{"formula": "orthorhombic MgCuZn₃O₅", "sg": "Imm2", "xc": "SevenNet-l3i5 (machine-learned potential)", "remark": "without LO-TO splitting", "top zone-centre optical mode [cm^-1]": 532}
{"formula": "tetragonal MoPt₃Al₂", "sg": "P4/mmm", "xc": "HSE06", "remark": "without LO-TO splitting", "top zone-centre optical mode [cm^-1]": 361}
{"formula": "hexagonal TaZr₂", "sg": "P6/mmm", "xc": "PBEsol", "remark": "without LO-TO splitting", "top zone-centre optical mode [cm^-1]": 184}
{"formula": "monoclinic Ti₇MnGe₄", "sg": "C2/m", "case": "+1.6% equibiaxial strain in (001), other strain components zero", "xc": "PET-OMAD-S (machine-learned potential)", "remark": "without LO-TO splitting", "top zone-centre optical mode [cm^-1]": 355}
{"formula": "hexagonal Co₃Si", "sg": "P6₃/mmc", "case": "biaxial ε_∥ = +3%, (10-10) plane", "xc": "r²SCAN", "remark": "without LO-TO splitting", "top zone-centre optical mode [cm^-1]": 357}
{"formula": "Al8NP7", "sg": "P-4m2", "case": "at 6 GPa", "xc": "r²SCAN", "remark": "without LO-TO splitting", "top zone-centre optical mode [cm^-1]": 593}
{"formula": "tetragonal TaNi₆Sn", "sg": "P4/mmm", "case": "biaxial ε_∥ = -1%, (110) plane", "xc": "PET-OMat-S (machine-learned potential)", "remark": "without LO-TO splitting", "top zone-centre optical mode [cm^-1]": 257}
{"formula": "tetragonal ordered PtIn₀.₅Ga₀.₅", "sg": "P4/mmm", "xc": "MACE-MPA-0 (machine-learned potential)", "remark": "without LO-TO splitting", "top zone-centre optical mode [cm^-1]": 170}
{"formula": "orthorhombic Rh₂PtCu₂Al₃", "sg": "Cmm2", "xc": "PET-MAD-S 1.6 (machine-learned potential)", "remark": "without LO-TO splitting", "top zone-centre optical mode [cm^-1]": 393}
{"formula": "SrGeSSe", "sg": "P4/mmm", "xc": "r²SCAN", "remark": "without LO-TO splitting", "top zone-centre optical mode [cm^-1]": 274}
{"formula": "trigonal CaV₂PdO₈", "sg": "P-3", "case": "lattice fixed to that of BaV₂PdO₈", "xc": "r2SCAN+D3(BJ)-ATM", "remark": "without LO-TO splitting", "top zone-centre optical mode [cm^-1]": 937}
{"formula": "tetragonal vanadium pentafluoride", "sg": "P4/n", "case": "6 GPa", "xc": "HSE06+D3", "remark": "without LO-TO splitting", "top zone-centre optical mode [cm^-1]": 816}
{"formula": "monoclinic ordered PbSi₀.₅Ge₁.₅", "sg": "Cm", "case": "lattice fixed to that of Sn₂SiGe₃", "xc": "r²SCAN", "remark": "without LO-TO splitting", "top zone-centre optical mode [cm^-1]": 397}
{"formula": "orthorhombic Ag₂GeS₂Te", "sg": "Imm2", "xc": "PET-OMat-S (machine-learned potential)", "remark": "without LO-TO splitting", "top zone-centre optical mode [cm^-1]": 364}
{"formula": "trigonal Au₂CrO₂", "sg": "P-3m1", "xc": "PBEsol", "remark": "without LO-TO splitting", "top zone-centre optical mode [cm^-1]": 551}
{"formula": "rhombohedral ScCuO₂", "case": "biaxial ε_∥ = +1%, (11-20) plane", "xc": "HSE06", "remark": "without LO-TO splitting", "top zone-centre optical mode [cm^-1]": 683}
{"formula": "AlB2-type zirconium diboride", "case": "[11-20]–[1-100] shear strain: +2.25%", "xc": "SOGGA", "remark": "without LO-TO splitting", "top zone-centre optical mode [cm^-1]": 826}
{"formula": "tetragonal OI₂", "sg": "I4₁/amd", "xc": "rVV10", "remark": "without LO-TO splitting", "top zone-centre optical mode [cm^-1]": 315}
{"formula": "Ca2GeSe3", "sg": "P-3m1", "xc": "r²SCAN", "remark": "without LO-TO splitting", "top zone-centre optical mode [cm^-1]": 258}
{"formula": "trigonal Al₂BP₂As", "sg": "P3m1", "case": "biaxial ε_∥ = -1%, (10-10) plane", "xc": "r²SCAN", "remark": "without LO-TO splitting", "top zone-centre optical mode [cm^-1]": 712}
{"formula": "Au2CdPbS2Se2", "sg": "Fmm2", "case": "on the lattice of Ag2CdPbS2Se2", "xc": "PBEsol", "remark": "without LO-TO splitting", "top zone-centre optical mode [cm^-1]": 306}
{"formula": "rhombohedral Ca₄N₂ClI", "sg": "R-3m", "case": "biaxial ε_∥ = +2.4%, (11-20) plane", "xc": "SevenNet-l3i5 (machine-learned potential)", "remark": "without LO-TO splitting", "top zone-centre optical mode [cm^-1]": 396}
{"formula": "rhombohedral Nb₂WMo₄", "sg": "R3m", "xc": "PBEsol", "remark": "without LO-TO splitting", "top zone-centre optical mode [cm^-1]": 251}
{"formula": "GaAl2N3", "sg": "Cmc21", "xc": "PBEsol", "remark": "without LO-TO splitting", "top zone-centre optical mode [cm^-1]": 721}
{"formula": "Cu2ScAlS4", "sg": "I-42m", "xc": "PET-OMat-S (machine-learned potential)", "remark": "without LO-TO splitting", "top zone-centre optical mode [cm^-1]": 412}
{"formula": "Ca3WO6", "sg": "P21/c", "case": "+1.5% shear strain between [100] and [010]", "xc": "r²SCAN", "remark": "without LO-TO splitting", "top zone-centre optical mode [cm^-1]": 814, "observed": "unstrained Ca3WO6 (P21/c): highest zone-centre phonon = 811 cm⁻¹ (powder, Raman)"}
{"formula": "tetragonal MgRh₂Al", "sg": "P4/mmm", "xc": "r²SCAN", "remark": "without LO-TO splitting", "top zone-centre optical mode [cm^-1]": 357}
{"formula": "monoclinic Cu₂Ga₂SeTe₃", "sg": "C2", "case": "biaxial ε_∥ = -3.6%, (001) plane", "xc": "PBEsol", "remark": "without LO-TO splitting", "top zone-centre optical mode [cm^-1]": 240}
{"formula": "trigonal CdBe₇S₅Se₃", "sg": "P3m1", "case": "biaxial ε_∥ = +0.5%, (0001) plane", "xc": "PBEsol", "remark": "without LO-TO splitting", "top zone-centre optical mode [cm^-1]": 633}
{"formula": "Mg3BN3", "sg": "P63/mmc", "xc": "rVV10", "remark": "without LO-TO splitting", "top zone-centre optical mode [cm^-1]": 1790}
{"formula": "cubic BaPdTe", "sg": "F-43m", "xc": "PET-OMat-S (machine-learned potential)", "remark": "without LO-TO splitting", "top zone-centre optical mode [cm^-1]": 116}
{"formula": "rhombohedral Ba₂PdCu", "sg": "R3m", "xc": "r²SCAN", "remark": "without LO-TO splitting", "top zone-centre optical mode [cm^-1]": 153}